Simulation summary

CdScSe2 (cadmium scandium selenide) (R-3m, #166); PET-OMat-S (machine-learned potential); elastic stiffness constant C44: 20.92 GPa; Voigt-Reuss-Hill Poisson ratio ν_VRH: 0.283; longitudinal wave speed cL in a polycrystal: 3.859 km s⁻¹; transverse sound velocity vt of the polycrystalline aggregate: 2.121 km s⁻¹; elastic Debye temperature θD: 245.7 K
K2Be2PAs (P-6m2); PET-OMat-S (machine-learned potential); elastic stiffness constant C44: 17.59 GPa; Voigt-Reuss-Hill Poisson ratio ν_VRH: 0.206; longitudinal wave speed cL in a polycrystal: 5.677 km s⁻¹; transverse sound velocity vt of the polycrystalline aggregate: 3.453 km s⁻¹; elastic Debye temperature θD: 404.9 K
SrInAlGe2 (strontium indium aluminum germanide) (P3m1, #156); PET-OMAD-S (machine-learned potential); elastic stiffness constant C44: 19.93 GPa; Voigt-Reuss-Hill Poisson ratio ν_VRH: 0.284; longitudinal wave speed cL in a polycrystal: 4.051 km s⁻¹; transverse sound velocity vt of the polycrystalline aggregate: 2.224 km s⁻¹; elastic Debye temperature θD: 254.4 K
WGeSi (I4mm); PET-OMAD-S (machine-learned potential); elastic stiffness constant C44: 151.7 GPa; Voigt-Reuss-Hill Poisson ratio ν_VRH: 0.195; longitudinal wave speed cL in a polycrystal: 6.020 km s⁻¹; transverse sound velocity vt of the polycrystalline aggregate: 3.706 km s⁻¹; elastic Debye temperature θD: 503.4 K
Mo2IrSi3 (molybdenum iridium silicide) (P4/mmm, #123); PET-OMat-S (machine-learned potential); elastic stiffness constant C44: 60.72 GPa; Voigt-Reuss-Hill Poisson ratio ν_VRH: 0.376; longitudinal wave speed cL in a polycrystal: 5.577 km s⁻¹; transverse sound velocity vt of the polycrystalline aggregate: 2.489 km s⁻¹; elastic Debye temperature θD: 348.5 K
Sr2CaAlN3 (P4/mmm); SevenNet-l3i5 (machine-learned potential); elastic stiffness constant C44: 34.52 GPa; Voigt-Reuss-Hill Poisson ratio ν_VRH: 0.302; longitudinal wave speed cL in a polycrystal: 5.354 km s⁻¹; transverse sound velocity vt of the polycrystalline aggregate: 2.853 km s⁻¹; elastic Debye temperature θD: 358.0 K
TiHf3S5Se3 (P3m1, #156); rVV10; elastic stiffness constant C44: 6.64 GPa; Voigt-Reuss-Hill Poisson ratio ν_VRH: 0.270
RbKCdO2 (rubidium potassium cadmium oxide) (I4mm, #107); MACE-MPA-0 (machine-learned potential); elastic stiffness constant C44: 7.52 GPa; Voigt-Reuss-Hill Poisson ratio ν_VRH: 0.305; longitudinal wave speed cL in a polycrystal: 3.257 km s⁻¹; transverse sound velocity vt of the polycrystalline aggregate: 1.725 km s⁻¹; elastic Debye temperature θD: 197.5 K
PdSnTe (palladium tin telluride) (F-43m, #216); PBEsol; elastic stiffness constant C44: 15.90 GPa; direction-averaged Drude plasma frequency: 1.805 eV; direction-averaged ρλ: 69.53 10⁻¹⁶ Ω m²; Voigt-Reuss-Hill Poisson ratio ν_VRH: 0.383; longitudinal wave speed cL in a polycrystal: 3.722 km s⁻¹; transverse sound velocity vt of the polycrystalline aggregate: 1.620 km s⁻¹
Ti3Mo2Ni (P4/mmm); PET-OMat-S (machine-learned potential); elastic stiffness constant C44: 9.29 GPa; Voigt-Reuss-Hill Poisson ratio ν_VRH: 0.435; longitudinal wave speed cL in a polycrystal: 5.090 km s⁻¹; transverse sound velocity vt of the polycrystalline aggregate: 1.720 km s⁻¹; elastic Debye temperature θD: 235.6 K
PbSr3S4 (lead strontium sulfide) (P4/mmm, #123); SevenNet-l3i5 (machine-learned potential); elastic stiffness constant C44: 19.39 GPa; Voigt-Reuss-Hill Poisson ratio ν_VRH: 0.274; longitudinal wave speed cL in a polycrystal: 4.362 km s⁻¹; transverse sound velocity vt of the polycrystalline aggregate: 2.433 km s⁻¹; elastic Debye temperature θD: 266.4 K
KBC (P-6m2, #187); PBEsol; elastic stiffness constant C44: 49.03 GPa; Voigt-Reuss-Hill Poisson ratio ν_VRH: 0.185; longitudinal wave speed cL in a polycrystal: 9.235 km s⁻¹; transverse sound velocity vt of the polycrystalline aggregate: 5.739 km s⁻¹; elastic Debye temperature θD: 839.8 K
Al5As3Sb2 (I-4m2); PET-OMAD-S+D3(BJ) (machine-learned potential); elastic stiffness constant C44: 42.32 GPa; Voigt-Reuss-Hill Poisson ratio ν_VRH: 0.289; HV (empirical estimate): 4.731 GPa; longitudinal wave speed cL in a polycrystal: 5.082 km s⁻¹; transverse sound velocity vt of the polycrystalline aggregate: 2.768 km s⁻¹; elastic Debye temperature θD: 316.5 K
intermetallic Sc2RuNi (P4/mmm, #123); SevenNet-0 (machine-learned potential); elastic stiffness constant C44: 20.95 GPa; Voigt-Reuss-Hill Poisson ratio ν_VRH: 0.416; longitudinal wave speed cL in a polycrystal: 4.882 km s⁻¹; transverse sound velocity vt of the polycrystalline aggregate: 1.849 km s⁻¹; elastic Debye temperature θD: 246.0 K
Ti6CSb (R-3); MACE-MPA-0 (machine-learned potential); elastic stiffness constant C44: 49.90 GPa; Voigt-Reuss-Hill Poisson ratio ν_VRH: 0.303; longitudinal wave speed cL in a polycrystal: 6.133 km s⁻¹; transverse sound velocity vt of the polycrystalline aggregate: 3.261 km s⁻¹; elastic Debye temperature θD: 429.8 K
intermetallic SrRu3Ga2 (P6/mmm, #191); PET-OMat-S (machine-learned potential); elastic stiffness constant C44: 67.71 GPa; Voigt-Reuss-Hill Poisson ratio ν_VRH: 0.339; longitudinal wave speed cL in a polycrystal: 4.803 km s⁻¹; transverse sound velocity vt of the polycrystalline aggregate: 2.373 km s⁻¹; elastic Debye temperature θD: 302.5 K
Zn2PSe4 (I-42m, #121); SevenNet-l3i5 (machine-learned potential); elastic stiffness constant C44: 16.30 GPa; Voigt-Reuss-Hill Poisson ratio ν_VRH: 0.345; longitudinal wave speed cL in a polycrystal: 3.290 km s⁻¹; transverse sound velocity vt of the polycrystalline aggregate: 1.601 km s⁻¹; elastic Debye temperature θD: 184.2 K
Al5P3NSb (R3m, #160); SevenNet-0 (machine-learned potential); elastic stiffness constant C44: 24.06 GPa; Voigt-Reuss-Hill Poisson ratio ν_VRH: 0.369; HV (empirical estimate): 3.610 GPa; longitudinal wave speed cL in a polycrystal: 6.161 km s⁻¹; transverse sound velocity vt of the polycrystalline aggregate: 2.806 km s⁻¹; elastic Debye temperature θD: 347.6 K
In4P2AsSb (R3m, #160); PET-OMat-S (machine-learned potential); elastic stiffness constant C44: 21.99 GPa; Voigt-Reuss-Hill Poisson ratio ν_VRH: 0.284; HV (empirical estimate): 3.588 GPa; longitudinal wave speed cL in a polycrystal: 3.958 km s⁻¹; transverse sound velocity vt of the polycrystalline aggregate: 2.174 km s⁻¹; elastic Debye temperature θD: 233.1 K
alpha-CuInSe2; r2SCAN; elastic stiffness constant C44: 33.07 GPa; Voigt-Reuss-Hill Poisson ratio ν_VRH: 0.332; longitudinal wave speed cL in a polycrystal: 4.028 km s⁻¹; transverse sound velocity vt of the polycrystalline aggregate: 2.018 km s⁻¹; elastic Debye temperature θD: 231.8 K; vs expt.: Poisson's ratio = 0.35 (polycrystal, 295 K, from pulse-echo speeds of sound), longitudinal speed of sound = 4.143 km/s (polycrystal, 295 K, ultrasonic pulse-echo), transverse speed of sound = 1.982 km/s (polycrystal, 295 K, ultrasonic pulse-echo), Debye temperature = 222 K (calorimetric, low-temperature heat capacity)
ZnInAlTe4 (zinc indium aluminum telluride) (I-4, #82); PET-MAD-S 1.6 (machine-learned potential); elastic stiffness constant C44: 27.23 GPa; Voigt-Reuss-Hill Poisson ratio ν_VRH: 0.234; longitudinal wave speed cL in a polycrystal: 3.239 km s⁻¹; transverse sound velocity vt of the polycrystalline aggregate: 1.908 km s⁻¹; elastic Debye temperature θD: 196.7 K
Na2TiWN4 (I-4); PBEsol; elastic stiffness constant C44: 45.00 GPa; max. Γ phonon freq. (computed cell): 979.5 cm⁻¹; Voigt-Reuss-Hill Poisson ratio ν_VRH: 0.284; longitudinal wave speed cL in a polycrystal: 5.012 km s⁻¹; transverse sound velocity vt of the polycrystalline aggregate: 2.752 km s⁻¹; elastic Debye temperature θD: 373.0 K
Cd3HgZn2S6 (cadmium mercury zinc sulfide) (P3m1, #156); Stillinger-Weber (force field); elastic stiffness constant C44: 30.68 GPa; Voigt-Reuss-Hill Poisson ratio ν_VRH: 0.294; longitudinal wave speed cL in a polycrystal: 4.899 km s⁻¹; transverse sound velocity vt of the polycrystalline aggregate: 2.647 km s⁻¹; elastic Debye temperature θD: 309.1 K
Sc2TeS (R-3m, #166); SevenNet-l3i5 (machine-learned potential); elastic stiffness constant C44: 42.03 GPa; Voigt-Reuss-Hill Poisson ratio ν_VRH: 0.292; longitudinal wave speed cL in a polycrystal: 5.152 km s⁻¹; transverse sound velocity vt of the polycrystalline aggregate: 2.792 km s⁻¹; elastic Debye temperature θD: 332.7 K
Li3WO3F3 (R3, #146); PET-OMat-S+D3(BJ) (machine-learned potential); elastic stiffness constant C44: 23.33 GPa; Voigt-Reuss-Hill Poisson ratio ν_VRH: 0.288; longitudinal wave speed cL in a polycrystal: 4.707 km s⁻¹; transverse sound velocity vt of the polycrystalline aggregate: 2.570 km s⁻¹; elastic Debye temperature θD: 390.7 K
intermetallic Ta2NbPt (Fm-3m, #225); LDA; elastic stiffness constant C44: 108.4 GPa; Voigt-Reuss-Hill Poisson ratio ν_VRH: 0.335; longitudinal wave speed cL in a polycrystal: 4.741 km s⁻¹; transverse sound velocity vt of the polycrystalline aggregate: 2.361 km s⁻¹; elastic Debye temperature θD: 309.7 K
In3AlPSb3 (R3m, #160); PBEsol; elastic stiffness constant C44: 20.73 GPa; Voigt-Reuss-Hill Poisson ratio ν_VRH: 0.294; HV (empirical estimate): 3.551 GPa; longitudinal wave speed cL in a polycrystal: 3.945 km s⁻¹; transverse sound velocity vt of the polycrystalline aggregate: 2.131 km s⁻¹; elastic Debye temperature θD: 226.0 K
LiSr2NSe (P4/mmm, #123); SevenNet-l3i5 (machine-learned potential); elastic stiffness constant C44: 25.02 GPa; Voigt-Reuss-Hill Poisson ratio ν_VRH: 0.242; longitudinal wave speed cL in a polycrystal: 4.536 km s⁻¹; transverse sound velocity vt of the polycrystalline aggregate: 2.646 km s⁻¹; elastic Debye temperature θD: 310.2 K
intermetallic Sr2PdGa3 (P-6m2, #187); SevenNet-0 (machine-learned potential); elastic stiffness constant C44: 10.02 GPa; Voigt-Reuss-Hill Poisson ratio ν_VRH: 0.376; longitudinal wave speed cL in a polycrystal: 3.143 km s⁻¹; transverse sound velocity vt of the polycrystalline aggregate: 1.403 km s⁻¹; elastic Debye temperature θD: 159.7 K
TiWNi2Zn2 (P-3m1); SevenNet-0 (machine-learned potential); elastic stiffness constant C44: 34.01 GPa; Voigt-Reuss-Hill Poisson ratio ν_VRH: 0.405; longitudinal wave speed cL in a polycrystal: 4.587 km s⁻¹; transverse sound velocity vt of the polycrystalline aggregate: 1.833 km s⁻¹; elastic Debye temperature θD: 259.7 K
intermetallic BaCaZnCd (F-43m, #216); PBEsol; elastic stiffness constant C44: 17.02 GPa; direction-averaged Drude plasma frequency: 3.819 eV; direction-averaged ρλ: 16.82 10⁻¹⁶ Ω m²; Voigt-Reuss-Hill Poisson ratio ν_VRH: 0.287; longitudinal wave speed cL in a polycrystal: 3.121 km s⁻¹; transverse sound velocity vt of the polycrystalline aggregate: 1.706 km s⁻¹
intermetallic CaHgNi4 (F-43m, #216); PBEsol; elastic stiffness constant C44: 70.46 GPa; maximum site-projected spin moment: 0.055 μ_B; Voigt-Reuss-Hill Poisson ratio ν_VRH: 0.298; longitudinal wave speed cL in a polycrystal: 4.819 km s⁻¹; transverse sound velocity vt of the polycrystalline aggregate: 2.586 km s⁻¹; elastic Debye temperature θD: 358.0 K